Calculated properties

Calculations on SeTe₇Zn₈ in No. 156 (-3% biaxial strain in the (10-10) plane) with GLLB-SC yield a computed band gap of 1.2 eV.
With HSE, we obtain for Ba₂CdZn in No. 225 (remark: without LO-TO splitting) a top optical phonon of 88 cm-1.
With GGA-PBEsol, we obtain for Zn3Si2GeP6 in C2 a longitudinal speed of sound in a polycrystal of 6.558 km/s, a transverse speed of sound in a polycrystal of 3.759 km/s and an elastic Debye temperature of 466.0 K.
Calculations on AgBa₂O₄Sc in No. 123 with DFT-LDA yield a lowest optical phonon at the zone centre (negative if imaginary) of 80.89 cm⁻¹, a mean electronic relative permittivity of 4.965, a long-wavelength refractive index (mean over directions) of 2.228 and a birefringence (extraordinary less ordinary index) of 0.095.
With GGA-PBEsol, we obtain for B₄Ca₂Co₂Rh₃ in No. 69 a volume of 12 Å³/atom.
With r²SCAN, we obtain for Al₃AsP₂ in No. 119 (at 2 GPa) a volume of 21 Å³/atom.
Calculations on SSe₂TeZr₂ in No. 156 with r2SCAN+rVV10 yield a density of states within about 0.2 eV of the Fermi level of 0.143 states/eV per atom.
Calculations on orthorhombic GaLaO₃ in No. 62 (+1.2% shear strain between [100] and [010]) with GGA-PBEsol (remark: without LO-TO splitting) yield a top optical phonon of 683 cm-1.
With HSE06+D3(BJ), we obtain for S₄SnTe in No. 10 an energy of formation of -0.3 eV/atom.
With HSE, we obtain for Mn2Ge in P63/mmc (-0.5% biaxial strain in the (0001) plane) a computed band gap of 0.0 eV.
Calculations on NaO₃RbTi in No. 63 with GGA-PBEsol yield a static permittivity of 11.
With HISS, we obtain for triclinic CuO₄W (remark: not the ground state) a largest spin moment on one atom of 0.814 μB. Measurements on it find an ordered moment of 0.67 μB (triclinic cuproscheelite, for Cu).
Calculations on Cd₃Te₄Zn in No. 38 with r²SCAN (remark: without LO-TO splitting) yield a top optical phonon of 160 cm-1.
Calculations on yavapaiite-type BaGeO₈P₂ with HSE yield an energy of formation of -2.5 eV/atom.
With EAM (force field), we obtain for AuZr₄ in No. 139 a volume of 23 Å³/atom.
Calculations on K3LuBrCl5 in P1 with r²SCAN (remark: without LO-TO splitting) yield a top optical phonon of 268 cm-1.
Calculations on TiTaCu2 in P2/m with r²SCAN yield a volume of 15 Å³/atom.
With AM05, we obtain for PtRh₂Zn in No. 139 a mean Fermi velocity of 1.957 10⁵ m/s.
Calculations on TlSeS in P21/c with r²SCAN yield a mean electron mass of 0.69 m_e.
With PBEsol+DMFT, we obtain for AuCuNi₂ in No. 123 a largest lasting moment of a d shell in the paramagnet of 0.367 μB, a largest instantaneous moment of a d shell of 1.009 μB and a mass enhancement of the quasiparticles of 2.504.
Calculations on CdPbSe₂ in No. 166 with GGA-PBEsol (remark: doubtful) yield a static permittivity of 65.
With HSE, we obtain for GeLu₂Ni₂Si in No. 187 (on the lattice of La2Ni2GeSi) a density of states within about 0.2 eV of the Fermi level of 0.568 states/eV per atom.
Calculations on L10 FeNi in No. 123 (+1.5% uniaxial strain along [100]) with optPBE-vdW yield a density of states within about 0.2 eV of the Fermi level of 0.660 states/eV per atom, a spin polarisation near the Fermi level of -50.17 %, a largest spin moment on one atom of 2.638 μB, an energy relative to the unstrained cell of 2.114 meV/atom and a uniaxial stress, positive in tension of 4.099 GPa. As measured, unstrained FeNi (alloy, Fm-3m) has an ordered moment of 2.6 μB (for Fe, neutron diffuse scattering).
With optB86b-vdW+SOC, we obtain for AlCuTi₂ in No. 123 (on the lattice of Ti2AlAg) a net moment of 0.0 μB/atom.
Calculations on Ga₄PSb₃ in No. 215 with CHGNet 0.3.0 (machine-learned potential) yield a volume of 27 Å³/atom.
Calculations on Li₄PRb₂Sb in No. 25 with GGA-PBEsol (remark: doubtful) yield a hole mass (harmonic mean over directions) of 0.360 m_e.
Calculations on La2Al3Ga in Pmm2 with GGA-PBEsol (remark: doubtful) yield a density of states within about 0.2 eV of the Fermi level of 0.729 states/eV per atom.
With HSE, we obtain for C₄Ta₃W in No. 38 an energy of formation of 0.0 eV/atom.
With PET-OMAD-S+D3(BJ) (machine-learned potential), we obtain for AlBr₄I₂MgTl in No. 5 a bulk modulus of 23 GPa.
Calculations on Ti₂V₃ in No. 69 with GGA-PBEsol yield a density of states within about 0.2 eV of the Fermi level of 1.699 states/eV per atom.
Calculations on W4C3 in Cmmm (on the lattice of V4C3) with r²SCAN yield a phonon-limited resistivity at 300 K of 25 μΩ cm.
With r²SCAN, we obtain for As₄SiSnZn₂ in No. 121 (+1.6% biaxial strain in the (001) plane) a computed smallest direct gap of 0.297 eV.